Simulation summary

compound, symmetry, system, theory, mean atomic volume [Å^3/atom], lab value
Si7Ge, Cm, -, GFN1-xTB (tight binding), 22.3, -
corundum-type V2O3, R-3c, +1% uniaxial strain along [1-100], PBE, 9.9, unstrained V2O3 (R-3c): volume = 9.86 Å³/atom (diffraction)
Ga₂AlAs₃, No. 44, (001) plane strained biaxially by +1.5%, GFN1-xTB (tight binding), 23.5, -
ω-Ti, -, -, SCAN, 16.9, Ti (P63/mmc): volume = 17.64 Å³/atom (diffraction)